Benchmark for C12H20Cl8N2Ni3O2 (P-1)

Volume: experiment: 12.25 Å³/atom (diffraction) | calculated: r2SCAN+rVV10 11.64 Å³/atom